Compound  Space group  System  expt.  Functional  Remark  Result
Ca2LaYMg4Si4  C2/m  -  -  SOGGA11  -  calculated E_gap 0.00 eV
FeCu2  Fmmm  -  -  GAM  not the ground state  magnetization M 0.00 μB/atom
Nd2AlNO3  I4mm  -  volume 12.28 Å³/atom (diffraction)  MACE-MPA-0 (machine-learned potential)  -  atomic volume 12.4 A^3/atom
YMn₂SnSi  #107  ε_[110] = +2%, uniaxial  -  PET-OMat-S (machine-learned potential)  -  E(ε) − E(0) 3.235 meV/atom; uniaxial stress (tension positive) 2.768 GPa
Co₆SiSb  #123  ε_[001] = -2.25%, uniaxial  -  SevenNet-l3i5 (machine-learned potential)  -  atomic volume 11.9 A^3/atom
RbZnP  #187  -  -  optB88-vdW  -  C13 20.17 GPa; C33 75.88 GPa; C44 24.69 GPa; Hill-averaged Poisson ratio 0.228; longitudinal sound velocity vl (polycrystalline) 4.849 km s⁻¹; shear sound speed (polycrystalline) 2.878 km s⁻¹
Sc₂Hf₂CoIrCu₂  #115  biaxial ε∥ = +4.5%, (100) plane  -  optPBE-vdW  -  average DOS within approximately ±0.2 eV of the Fermi level 0.788 states/eV per atom
TiCuB  #63  -  -  LAK  doubtful: it includes the strain energy of another functional's geometry  ΔE relative to P3̄m1 -145.2 meV/atom
CdGa₄As₄Se  #8  -  -  HSE06 hybrid DFT  -  electron effective mass 0.06 m₀
AmBr3  P63/m  -  -  DFT (PBEsol)  -  E_f -1.77 eV/atom
MgPtF₆  #163  -  -  HSE06 hybrid DFT  doubtful  hole conductivity effective mass (directional harmonic mean) 4.433 m₀
Ta  Fd-3m  -  Ta (P-421m): volume 18.44 Å³/atom (295 K, diffraction)  revTPSS  -  atomic volume 18.3 A^3/atom